DFT results

1. In$_{6}$PAs$_{5}$ [No. 8]: SevenNet-0 (machine-learned potential) formation energy -0.23 eV per atom
2. Bi$_{2}$Si$_{3}$O$_{9}$ [No. 176]: r2SCAN+D4 formation energy -2.49 eV per atom
3. Sc$_{2}$As [No. 129]: vdW-DF-cx (remark: doubtful: it includes the strain energy of another functional's geometry) formation energy -1.04 eV per atom
4. Zn$_{3}$SiGe$_{2}$P$_{6}$ [No. 5]: HSE06 formation energy -0.28 eV per atom
5. Ga$_{7}$Te$_{10}$ [No. 155]: HSE06 (remark: doubtful: it includes the strain energy of another functional's geometry) formation energy -0.43 eV per atom; vs experiment: formation enthalpy = -958 kJ/mol (relying on a tabulated enthalpy of Ga₂Te₃, at 298 K, by the electromotive force method)
6. Sc$_{6}$Ru$_{4}$Ir [No. 44]: r2SCAN+SOC formation energy -0.62 eV per atom
7. Mg₃SnSTeSe₂ [No. 8]: PET-MAD-S 1.6 (machine-learned potential) formation energy -1.08 eV per atom
8. La$_{6}$IrRhO$_{14}$ [No. 12]: MACE-MPA-0 (machine-learned potential) formation energy -2.79 eV per atom
9. WSeTe [Pmmn]: r2SCAN-L (remark: doubtful: it includes the strain energy of another functional's geometry) formation energy -0.32 eV per atom
10. Sc$_{3}$PtGa$_{5}$ [No. 189]: r2SCAN+SOC (remark: doubtful: it includes the strain energy of another functional's geometry) formation energy -0.88 eV per atom
11. SrAl$_{4}$Ga$_{2}$ [No. 25]: GGA-PBEsol formation energy -0.14 eV per atom
12. Ru$_{4}$Ni [No. 71]: vdW-DF-cx (remark: doubtful: it includes the strain energy of another functional's geometry) formation energy 0.11 eV per atom
13. HfZr$_{2}$Ga$_{2}$ [No. 127]: MS-PBEl (remark: doubtful: it includes the strain energy of another functional's geometry) formation energy -0.59 eV per atom
14. ordered Sr$_{4}$As$_{0.5}$P$_{2.5}$ [No. 82]: HSE06 formation energy -1.10 eV per atom
15. PdSbF$_{6}$ [No. 225]: GGA-PBEsol formation energy -1.78 eV per atom
16. Ag$_{2}$GeS$_{3}$ [No. 36]: GGA-PBEsol formation energy -0.23 eV per atom; vs experiment: formation enthalpy = -198 kJ/mol (298 K, EMF)
17. Ca5PdAg4 [P4/mmm]: PET-OMAD-S (machine-learned potential) formation energy -0.36 eV per atom
18. RuGeSi [No. 129]: vdW-DF2 (remark: doubtful: it includes the strain energy of another functional's geometry) formation energy 0.11 eV per atom
19. MgAgO$_{2}$ [No. 65]: revTPSS (remark: doubtful: it includes the strain energy of another functional's geometry) formation energy -1.34 eV per atom
20. Ag$_{2}$Au$_{2}$AsP$_{3}$O$_{8}$ [No. 6]: rev-vdW-DF2 formation energy -1.04 eV per atom
21. hafnium titanium tin sulfide (HfTiSnS₆) [Cm, no. 8]: PET-MAD-S 1.6+D3(BJ) (machine-learned potential) formation energy -1.34 eV per atom
22. Tl$_{4}$Cr$_{2}$F$_{2}$I$_{5}$Cl [No. 12]: GGA-PBEsol formation energy -0.98 eV per atom
23. HfZr$_{2}$Se$_{3}$S$_{3}$ [No. 8]: SevenNet-l3i5 (machine-learned potential) (remark: doubtful: it includes the strain energy of another functional's geometry) formation energy -1.42 eV per atom
24. MgTi3O6 [R-3]: r2SCAN+rVV10 formation energy -3.19 eV per atom
25. CaY3In8 [R3m]: GGA-PBEsol formation energy -0.41 eV per atom
26. MnPd$_{5}$ [No. 12]: BLYP (remark: not the ground state; doubtful: it includes the strain energy of another functional's geometry) formation energy -0.12 eV per atom
27. full-Heusler Sr$_{2}$AuBi: r²SCAN formation energy -0.98 eV per atom
28. Nb2W2CN3 [P3m1]: r²SCAN formation energy -0.76 eV per atom
29. MgPd$_{2}$Ag$_{6}$ [No. 12]: MACE-MPA-0 (machine-learned potential) formation energy -0.17 eV per atom
30. MgCdSSe [No. 8]: vdW-DF-cx (remark: doubtful: it includes the strain energy of another functional's geometry) formation energy -0.99 eV per atom
31. LaYFe$_{2}$CSi$_{2}$ [No. 8]: SCAN (remark: doubtful: it includes the strain energy of another functional's geometry) formation energy -0.56 eV per atom
32. Sr$_{2}$IrGe [No. 38]: vdW-DF2 (remark: doubtful: it includes the strain energy of another functional's geometry) formation energy -0.61 eV per atom